Computed values

At the PET-MAD-S 1.6 (machine-learned potential) level, ZrMo5C6 (space group P4/mmm) shows a compression modulus of 291 GPa. According to PBEsol+SOC, ScNi2Si2 (space group I4/mmm) (in the EuNi2Si2 lattice) has an electronic density of states near the Fermi level (within about 0.4 eV) of 0.691 states/eV per atom. At the BLYP level, ZrNiAuAl (space group P-6m2) (remark: doubtful: it includes the strain energy of another functional's geometry) shows a ΔHf of -0.58 eV/atom. At the HISS level, Rb2Zn2OSeS (space group Cm) shows a cell volume per atom of 23.0 Å^3/atom. According to rev-vdW-DF2, GeSiC2 (space group P-6m2) (under 3 GPa) has a calculated band gap of 1.19 eV. According to r²SCAN, RaTe2 (space group C2/c) has an average distance from the Te site to its first coordination shell of 2.829 Å. At the GGA-PBEsol level, BaSrMgMoO6 (space group F-43m) shows a ⟨ε∞⟩ of 4.929, a n_avg (long-wavelength limit, mean over directions) of 2.220 and a birefringence Δn (ne − no) of 0.000. At the GGA-PBEsol level, stannite CZGeSe shows a C44 of 40.20 GPa, a νH of 0.320, a polycrystalline longitudinal elastic wave velocity vl of 4.374 km s⁻¹, a polycrystalline transverse sound velocity of 2.251 km s⁻¹ and an elastic-constant Debye temperature TD of 270.0 K. When Cu2ZnGeSe4 (I-42m) is measured, the Debye temperature is 260 K (polycrystal, from elastic constants, from ultrasonic pulse-echo speeds of sound).